Simulation summary

* TiTa2Mo (space group F-43m), on the lattice of TiV2Mo: rSCAN average DOS within approximately ±0.2 eV of the Fermi level 1.162 states/eV per atom, mean magnitude of the group velocity on the Fermi surface 5.604 10⁵ m/s
* orthorhombic Al<sub>2</sub>CoY (space group Cmcm, No. 63), lattice fixed to that of YPdAl<sub>2</sub>: DFT-r2SCAN resistivity ρ at 300 K 40.2 μΩ·cm
* Pd3AuSn2 (space group P-3m1): DFT-r2SCAN cell parameter a 4.570 Å, c lattice constant 5.745 Å, crystal density 12.04 g/cm^3, ⟨d<sub>NN</sub>⟩ 2.737 Å
* tetragonal Ga<sub>3</sub>Co<sub>4</sub>Ge (space group P4/mmm, No. 123), +1% axial strain along [110] at fixed cross-section: DFT-r2SCAN ⟨d<sub>NN</sub>⟩ 2.459 Å, min. Ga–1NN distance 2.463 Å, first-shell Ga bond distance (max.) 2.540 Å
* orthorhombic Cu<sub>4</sub>TiMg (space group Cmmm, No. 65): DFT-r2SCAN average DOS within approximately ±0.2 eV of the Fermi level 0.408 states/eV per atom
* orthorhombic CoTa<sub>5</sub> (space group Cmmm, No. 65): AM05 net spin moment 0.09 μB/atom
* monoclinic CrVTa<sub>10</sub> (space group C2/m, No. 12): DFT-PBEsol Θ<sub>D</sub> (elastic) 254.9 K
* hcp Cd (space group P63/mmc): DFT-PBEsol lowest zone-center optical phonon frequency (negative if imaginary) 36.98 1/cm, phonon contribution to the basal-plane electrical resistivity at 300 K 8.692 μΩ·cm, ρ<sub>ph</sub>(300 K) along c 13.00 μΩ·cm, electron-phonon coupling constant λ 0.585, electronic mean free path ℓ at 300 K 12.94 nm; vs observed: resistivity = 6.9 μΩ cm (in the basal plane, heading says room temperature, text says near 0 C), resistivity = 7.79 μΩ cm (hcp, along c, 298 K), electron–phonon coupling constant = 0.38 (by McMillan's formula, inverted McMillan formula from Tc and the Debye temperature)
* monoclinic ScSr<sub>2</sub>SbO<sub>6</sub> (space group C2/m, No. 12): TASK (remark: doubtful) direction-averaged hole mass m<sub>h</sub> (harmonic mean) 1.929 m₀
* hexagonal Sr<sub>2</sub>Li<sub>2</sub>PAs (space group P-6m2, No. 187): DFT-PBEsol elastic tensor component C<sub>13</sub> 23.97 GPa, elastic tensor component C<sub>33</sub> 68.05 GPa, elastic tensor component C<sub>44</sub> 38.22 GPa, ν (Hill average) 0.179, polycrystalline longitudinal sound velocity 5.094 km/s, transverse elastic wave velocity in the polycrystal 3.186 km/s
* tetragonal SnPbSe<sub>2</sub> (space group P4/mmm, No. 123), biaxial ε<sub>∥</sub> = +0.8%, (001) plane: DFT-r2SCAN (remark: without LO-TO splitting) ω<sub>max</sub>(Γ) 91 1/cm
* orthorhombic Li<sub>2</sub>NaSe<sub>3</sub>S<sub>6</sub> (space group Imm2, No. 44): DFT-r2SCAN average DOS within approximately ±0.4 eV of the Fermi level 0.187 states/eV per atom, highest Γ-point phonon frequency of the simulation cell 442.8 1/cm
* tetragonal Pt<sub>6</sub>TiAl (space group P4/mmm, No. 123): r2SCAN-L enthalpy of formation -0.77 eV atom⁻¹
* monoclinic NbInO<sub>4</sub> (space group P2/c, No. 13): DFT (LDA) enthalpy of formation -2.63 eV atom⁻¹
* cubic H (space group Pa-3, No. 205), P = 1 GPa: vdW-DF computed band-gap energy 9.45 eV; vs observed: H2 (solid, P63/mmc) at ambient pressure: band gap = 15.0 eV (solid molecular hydrogen)
* monoclinic CuBrCl (space group P2/m, No. 10): HSE06+D3(BJ) (remark: doubtful) volume 22.9 Å^3/atom